Calculated properties

[SevenNet-l3i5 (machine-learned potential)] monoclinic Ti2ZrHfO8 (Cm, no. 8), -2.4% biaxial strain in the (001) plane: average volume per atom = 13 Å³ per atom
[r2SCAN+rVV10] cubic SiC2N4 (Pn-3m, no. 224): average volume per atom = 21 Å³ per atom
[rev-vdW-DF2] tetragonal SNF (P-42_1c, no. 114) (remark: doubtful: two programs disagree under rev-vdW-DF2): average volume per atom = 14 Å³ per atom
[SevenNet-0 (machine-learned potential)] triclinic Li2C2N2SeS (P1, no. 1), P1 order with 67% unlike pairs: average volume per atom = 23 Å³ per atom
[PET-OMat-S (machine-learned potential)] monoclinic Ag2Mn3Cu (Pm, no. 6) (remark: doubtful): average volume per atom = 15 Å³ per atom
[OFR2] cubic PdTa7 (Pm-3, no. 200): average volume per atom = 18 Å³ per atom
[hybrid DFT (HSE06)] triclinic Ga2MgSSe3 (P1, no. 1), -1% uniaxial strain along [001]: average volume per atom = 25 Å³ per atom
[DFT (PBEsol)] monoclinic BiSn2Au4Sb (P2, no. 3): average volume per atom = 23 Å³ per atom
[DFT (r2SCAN)] YScZr6Cu4 (I4mm): average volume per atom = 20 Å³ per atom
[DFT (r2SCAN)] tetragonal Ga2YSb (P4/mmm, no. 123): average volume per atom = 22 Å³ per atom
[rVV10] C3H6S (P21/c), at 3 GPa: average volume per atom = 8 Å³ per atom
[PET-MAD-S 1.6 (machine-learned potential)] trigonal Cu3Ti2Ta2 (P3m1, no. 156): average volume per atom = 15 Å³ per atom
[rev-vdW-DF2] trigonal NiCoCl6 (P-31m, no. 162), +1% uniaxial strain along [0001]: average volume per atom = 21 Å³ per atom
[DFT (PBEsol)] tetragonal Al2HgTe4 (P-42m, no. 111): average volume per atom = 32 Å³ per atom
[DFT (PBEsol)] rhombohedral MgCdSeTe (R3m, no. 160): average volume per atom = 30 Å³ per atom
[PBEsol+D3(BJ)] cubic Laves phase Ir2U: average volume per atom = 17 Å³ per atom [experiment: volume = 17.64 Å³/atom (diffraction)]
[DFT (PBEsol)] trigonal Zn5PbTe6 (P3m1, no. 156): average volume per atom = 30 Å³ per atom
[DFT (LDA)] TiNiAgAl (F-43m): average volume per atom = 14 Å³ per atom
[hybrid DFT (HSE06)] cubic PdTlF3 (Pm-3m, no. 221): average volume per atom = 16 Å³ per atom
[PET-OMat-S (machine-learned potential)] Hf6TiMnPd4 (I4mm) (remark: not the ground state): average volume per atom = 18 Å³ per atom
[MN15] tetragonal BeMgSi2As4 (I-4, no. 82), -2% biaxial strain in the (001) plane: average volume per atom = 20 Å³ per atom
[DFT (r2SCAN)] cubic AuMn4Ta (F-43m, no. 216) (remark: doubtful): average volume per atom = 15 Å³ per atom
[hybrid DFT (HSE06)] cubic GeTe (Fm-3m), at 2 GPa: average volume per atom = 26 Å³ per atom [experiment: GeTe (Fm-3m) at ambient pressure: volume = 27.16 Å³/atom (diffraction)]
[DFT (r2SCAN)] monoclinic Ag2Mn2AsS6 (C2/c, no. 15) (remark: doubtful): average volume per atom = 20 Å³ per atom
[hybrid DFT (HSE06)] Mg4Ir4Ga2SiGe (I4mm): average volume per atom = 17 Å³ per atom
[DFT (r2SCAN)] cubic GaNiIrFe (F-43m, no. 216): average volume per atom = 13 Å³ per atom
[PET-OMat-S (machine-learned potential)] orthorhombic MoW5Nb (Fmm2, no. 42): average volume per atom = 16 Å³ per atom
[DFT (r2SCAN)] hexagonal Sn2AuNi3 (P6_3/mmc, no. 194): average volume per atom = 17 Å³ per atom
[DFT (PBEsol)] rhombohedral WV3Ta2 (R-3m, no. 166), -2% biaxial strain in the (11-20) plane: average volume per atom = 15 Å³ per atom
[PBEsol+D3(BJ)] rhombohedral Li4BaSb2 (R-3m, no. 166): average volume per atom = 23 Å³ per atom
[hybrid DFT (HSE06)] cubic SnTe2 (Pa-3, no. 205), -3% biaxial strain in the (111) plane: average volume per atom = 36 Å³ per atom
[hybrid DFT (HSE06)] orthorhombic PtNiNb5Ti (Pmm2, no. 25): average volume per atom = 16 Å³ per atom